Simulation summary

At the PBEsol level, tetragonal HfSi2Ge3 [I-4m2] shows a lowest zone-center optical phonon frequency (negative if imaginary) of -31.98 cm⁻¹. At the r2SCAN level, tetragonal ordered Sr0.5Ca0.5O [P4/mmm] shows a mean atomic volume of 15.6 Å³ per atom. At the EAM (force field) level, orthorhombic FePtNi2 [Pmm2] (remark: without LO-TO splitting) shows a top zone-centre optical mode of 297 cm⁻¹. Measurements on In2S3 (I41/amd) find a band gap of 2.1 eV (β, indirect). According to LDA, In2S3 [I41/amd] has a theoretical band gap E_g of 0.95 eV. At the MACE-MPA-0 (machine-learned potential) level, rhombohedral CdMnTi2O6 [R3] shows a C44 of 41.44 GPa, a Poisson's ratio (Voigt–Reuss–Hill average) of 0.347, a longitudinal acoustic velocity (polycrystalline average) of 6.874 km s⁻¹, a transverse elastic wave velocity in the polycrystal of 3.330 km s⁻¹ and an elastic-constant Debye temperature T_D of 489.8 K. In experiments on RbLuO2 (R-3m), the volume is 15.98 Å³/atom (diffraction). According to r2SCAN, rhombohedral RbLuO2 [R-3m] has a mean atomic volume of 16.4 Å³ per atom. According to GLLB-SC, a freestanding sheet of SnO (tin monoxide) (on the lattice of PbO) (remark: doubtful) has a hole effective mass m_h* harmonically averaged over directions of 1.837 m0. According to PBE, cubic HgZn2Sn [F-43m] (at 2 GPa) has a mean atomic volume of 20.1 Å³ per atom. At the HSE03 level, trigonal ordered Ge0.25Sn0.75S0.75Se1.25 [P3m1] shows a theoretical direct gap E_g,dir of 0.913 eV. At the PBEsol level, rhombohedral NaAgClBr [R3m] (+0.75% biaxial strain in the (0001) plane) shows a lowest zone-center optical phonon frequency (negative if imaginary) of 72.04 cm⁻¹ and a mean high-frequency relative permittivity of 3.871. According to SevenNet-l3i5 (machine-learned potential), hexagonal ordered Ta0.5Nb0.5C [P-6m2] (+0.8% biaxial strain in the (0001) plane) (remark: without LO-TO splitting) has a top zone-centre optical mode of 615 cm⁻¹. At the PBEsol level, tetragonal ordered Ge0.25Si0.75O2 [P-4m2] (at 6 GPa) shows a theoretical band gap E_g of 4.94 eV. According to PBEsol, orthorhombic Cs2AgInBr3Cl3 [Cmcm] (remark: doubtful) has a polycrystalline shear modulus in the Voigt-Reuss-Hill approximation of 11.50 GPa, a Young's modulus E in the Hill approximation of 29.89 GPa, a Poisson's ratio (Voigt–Reuss–Hill average) of 0.300, a longitudinal acoustic velocity (polycrystalline average) of 2.975 km s⁻¹, a transverse elastic wave velocity in the polycrystal of 1.591 km s⁻¹ and an elastic-constant Debye temperature T_D of 169.3 K. According to PBE, Co2Ir [I4/mmm] (at 10 GPa) has an electronic DOS in a window of about ±0.4 eV centered on the Fermi energy of 1.287 states/eV per atom and a maximum site-projected spin moment of 1.430 μB. According to PET-MAD-S 1.6 (machine-learned potential), InGaSb2 [R-3m] (remark: without LO-TO splitting) has a top zone-centre optical mode of 117 cm⁻¹. According to WC, orthorhombic Ga3PAs2 [Imm2] has a relative energy vs. Pmn21 ordering of -1.567 meV/atom. At the PET-MAD-S 1.6+D3(BJ) (machine-learned potential) level, tetragonal BaBiS2F [P4/nmm] shows a formation energy from the elements of -2.07 eV/atom. At the SevenNet-0 (machine-learned potential) level, trigonal Hg3SSeTe [P3m1] shows a bulk modulus B of 39 GPa. According to r²SCAN+rVV10, α-boron suboxide (+1.6% uniaxial strain along [1-100]) has a theoretical direct gap E_g,dir of 2.058 eV. According to r2SCAN, Ga2AlSbAs2 [Pm] has a mean atomic volume of 24.8 Å³ per atom. At the LDA level, trigonal ordered ZnS0.5Te0.5 [P3m1] shows a theoretical direct gap E_g,dir of 0.329 eV. At the GFN1-xTB (tight binding) level, orthorhombic ordered Ge0.375Si0.625 [Pmm2] (+2% biaxial strain in the (001) plane) shows a ΔE vs. the undeformed cell of 6.478 meV/atom and an average of the two in-plane principal stresses (tension taken as positive) of 2.216 GPa. At the LAK level, trigonal ordered In0.5Al0.5N [P3m1] (+0.5% biaxial strain in the (0001) plane) shows a hole effective mass m_h* harmonically averaged over directions of 0.570 m0, a ΔE vs. the undeformed cell of 0.540 meV/atom and an average of the two in-plane principal stresses (tension taken as positive) of 1.661 GPa. According to HSE06@PBE, SnGeO4 [Cmmm] (+1% uniaxial strain along [001]) has a theoretical band gap E_g of 2.29 eV.